Calculated properties

Crystal  Space group  System  Method  Average volume per atom [Å3/atom]  experimental value
Cs2CuAuBr6  P4/mmm  -  r2SCAN+rVV10  31.4  -
orthorhombic SrRu2GeB  F222  -  DFT (PBE)  18.3  -
tetragonal MgCuGe  P4/nmm  -  DFT (PBE)  16.9  -
CaB2O4(I)  -  spin-unpolarized  r2SCAN+rVV10  10.8  CaB2O4 (Pbcn): volume = 10.98 Å³/atom (diffraction)
tetragonal KIr2P2  I4/mmm  -  r2SCAN meta-GGA  20.2  -
hexagonal CsVI3  P63/mmc  -  r2SCAN+rVV10  38.0  volume = 38.72 Å³/atom (diffraction)
YPtIn  P-62m  -  r2SCAN meta-GGA  21.7  -
trigonal CuB9N9I  P3  -  r2SCAN+rVV10  11.0  -
rhombohedral Li4AgI5  R3m  -  r2SCAN+rVV10  28.4  -
hexagonal MnNiSi  P-62m  -  r2SCAN+rVV10  12.0  -
Na2PtAs  Cmcm  -  r2SCAN+rVV10  20.7  -
double perovskite Cs2NaCeCl6  -  -  r2SCAN meta-GGA  32.9  -
Ag2GeS3  Cmc21  -  HSEsol  21.7  volume = 22.06 Å³/atom (diffraction)
orthorhombic CuTaS3  Pnma  -  r2SCAN+rVV10  20.3  volume = 19.80 Å³/atom (diffraction)
tetragonal CrNpO6  P42/m  -  r2SCAN+U  17.4  -
Ruddlesden–Popper KEuTiO4  P4/nmm  -  r2SCAN meta-GGA  13.6  -
3R-ZnIn2S4  -  -  r2SCAN+rVV10  22.7  volume = 22.65 Å³/atom (diffraction)
cubic EuCl2  -  -  r2SCAN meta-GGA  27.9  -
trigonal K2NiH6  P-3m1  -  r2SCAN meta-GGA  13.3  -
Ba2FeWO6  Fm-3m  -  r2SCAN meta-GGA  13.3  volume = 13.46 Å³/atom (diffraction)
rhombohedral Ca3IrO6  R-3c  -  r2SCAN meta-GGA  13.4  -
tetragonal RuSe2  I-42d  -  r2SCAN meta-GGA  25.4  RuSe2 (Pa-3): volume = 17.41 Å³/atom (diffraction)
tetragonal SrSi2  -  -  DFT (PBE)  23.0  volume = 22.63 Å³/atom (diffraction)
tetragonal AgInGeS4  I-4  -  r2SCAN+rVV10  24.2  -